DFT results

Compound; Space group; Case; Theory; Remark; Result; experiment
Ba3SrO4; Pm-3m; -; PBEsol; -; "wavenumber of the lowest-lying optical phonon at the Brillouin zone centre (negative if imaginary) -88.27 cm-1; ⟨ε_∞⟩ 4.194; n_avg (long-wavelength limit, mean over directions) 2.048; signed birefringence (n_ε − n_ω) 0.000"; -
Te3SeO8; C2, monoclinic; at 8 GPa; HSEsol; without LO-TO splitting; highest-frequency Γ mode without LO–TO splitting 860 cm-1; -
Al3InPAsSb2; Amm2, orthorhombic; -; r2SCAN+D3(BJ); -; electron effective mass m* 0.19 m0; -
SrPbSSe; P4/mmm, tetragonal; -; PET-OMat-S (machine-learned potential); without LO-TO splitting; highest-frequency Γ mode without LO–TO splitting 177 cm-1; -
Sc3SiTe2; Immm, orthorhombic; -; r2SCAN; -; DOS within ~0.2 eV of E_F 0.398 states/eV per atom; -
LaScTa2O8; C2, monoclinic; on the lattice of LaLuTa2O8; PBE0-1/3; -; calculated smallest valence-to-conduction band gap at the same k-point 7.060 eV; -
NbWSi; Pnma, orthorhombic; on the lattice of HfWSi; PBEsol; -; DOS within ~0.4 eV of E_F 0.657 states/eV per atom; -
Sc2S3; R-3, rhombohedral; at 1.5 GPa; DD-RSH-CAM; -; calculated band-gap energy 2.78 eV; Sc2S3 (Fddd) at ambient pressure: band gap = 2.8 eV
HgGa2SeTe3; P1, triclinic; -; PBEsol; -; "hole conductivity effective mass (directional harmonic mean) 0.161 m0; Hill-averaged shear modulus G_H 17.95 GPa; E_Hill 45.30 GPa; VRH Poisson's ratio 0.262; v_L (polycrystal) 2.956 km s⁻¹"; -
ZrTa3O6; R-3; -; MS1; -; hole conductivity effective mass (directional harmonic mean) 2.433 m0; -
BaSrAl3GaO8; P3, trigonal; -; PBEsol; -; "v_t (polycrystal) 3.282 km s⁻¹; Debye temperature Θ_D from the average sound velocity 455.8 K"; -
cubic KTaO3; -; +1% uniaxial strain along [111]; HSE06; -; volume per atom 12.7 Å3/atom; unstrained KTaO3 (Pm-3m): volume = 12.69 Å³/atom (298 K, diffraction)
CaMgTl2BrCl5; P1, triclinic; -; DSH; doubtful: the cells may differ in a second way, such as a distortion that only some of them made, so their differences needn't come from the stated change; calculated band-gap energy 5.72 eV; -
Hf6MoW2Pd3; Cmmm, orthorhombic; -; PBEsol; doubtful: it relaxed to a cell whose proportions differ from the given one's by over 8%; calculated band-gap energy 0.00 eV; -
Sb2O5; Fdd2, orthorhombic; +2% biaxial strain in the (001) plane; PBEsol; doubtful: two programs disagree under PBEsol; "elastic strain energy 2.770 meV atom⁻¹; mean in-plane stress σ_∥ (positive = tensile) 0.925 GPa"; -
CuIn2; P4/nmm, tetragonal; -; PBEsol; -; volume per atom 20.0 Å3/atom; -
Pb3SnSeTe3; P4/mmm, tetragonal; -; HSE06; -; volume per atom 32.7 Å3/atom; -
orthorhombic Ti3Sn; -; -; BEEF-vdW; -; volume per atom 18.0 Å3/atom; -
Mg2ScNbO6; R3, rhombohedral; -; optB86b-vdW; -; electron effective mass m* 2.15 m0; -
Ag3VSSe3; R3m; -; HSE06; -; formation energy per atom -0.46 eV atom⁻¹; -
Cu3UO4; I4/mmm, tetragonal; -; TASK; doubtful; "DOS within ~0.2 eV of E_F 0.149 states/eV per atom; spin polarization ratio near the Fermi energy 72.07 %"; -
TaMn; Pm-3m, cubic; -; RPA@r2SCAN; -; formation energy per atom -0.26 eV atom⁻¹; -
open-framework Si (Si24); -; +1% biaxial strain in the (010) plane, other dimensions held; HSE06; -; wavenumber of the lowest-lying optical phonon at the Brillouin zone centre (negative if imaginary) 64.22 cm-1; -
LiHTe; Ama2, orthorhombic; -; HSE06; -; volume per atom 23.4 Å3/atom; -